DFT results

Calculations on Ge3Si (P3m1) with MACE-MPA-0 (machine-learned potential) yield an atomic volume of 22.7 Å³ per atom.
With PBE+D3(BJ), we obtain for tetragonal BiOCl (P4/nmm, #129) (+2% uniaxial strain along [001]) an atomic volume of 18.9 Å³ per atom. In experiments on unstrained BiOCl (P4/nmm), the volume is 18.49 Å³/atom (293 K, diffraction).
With DFT (LDA), we obtain for Zr₂HfO₆ (Immm, #71) an atomic volume of 10.5 Å³ per atom.
Calculations on TiO2 (P42/nmc) with r²SCAN+SOC yield an atomic volume of 9.8 Å³ per atom. Experimentally, TiO2 (P42/mnm) has a volume of 10.41 Å³/atom (diffraction).
With DFT-PBE, we obtain for příbramite (CuSbSe₂) (Pnma, #62) an atomic volume of 24.6 Å³ per atom.
With PET-OMAD-S+D3(BJ) (machine-learned potential), we obtain for nitratine (NaNO₃) (R3̄c, #167) an atomic volume of 12.1 Å³ per atom. When NaNO3 (R-3c) is measured, the volume is 12.48 Å³/atom (293 K, diffraction).
With DFT-r2SCAN, we obtain for β-MoSi2 (P6222) (+1% biaxial strain in the (0001) plane) an atomic volume of 13.5 Å³ per atom. In the lab, unstrained MoSi2 (I4/mmm) shows a volume of 13.42 Å³/atom (diffraction).
With PET-MAD-S 1.6 (machine-learned potential), we obtain for Al₃In₃NSb₅ (P3m1, #156) an atomic volume of 28.8 Å³ per atom.